Calculated properties

| Compound | Symmetry | Case | experiment | Method | Remark | Result |
|---|---|---|---|---|---|---|
| Ti$_{2}$SiGeO$_{8}$ | #119 | - | - | LDA | doubtful: it includes the strain energy of another functional's geometry | formation energy -2.88 eV per atom |
| NbMnNi$_{2}$ | #139 | - | - | PBEsol | - | net magnetic moment 0.55 μB per atom |
| Ba$_{3}$Cu$_{4}$Sb$_{4}$ | #12 | under 8 GPa pressure | - | PBEsol | - | density of states within about 0.4 eV of the Fermi level 0.258 states/eV per atom |
| Bi$_{2}$InO$_{4}$F | #12 | - | - | PBEsol | - | volume 13.8 Å³ per atom |
| Ag$_{4}$Sn | #166 | - | - | AM05 | - | density of states within about 0.2 eV of the Fermi level 0.270 states/eV per atom |
| HfSnO$_{4}$ | #164 | - | - | r²SCAN+D3(BJ) | - | calculated band gap 2.63 eV |
| SeOH2 | Pca21 | at 4.5 GPa | - | rev-vdW-DF2 | - | volume 10.2 Å³ per atom |
| Nb$_{2}$Se$_{3}$ | #11 | +3% shear deformation between [001] and [010] | unstrained Nb2Se3 (P21/m): band gap = 0 eV (a metal, no gap) | r2SCAN | - | calculated band gap 0.00 eV |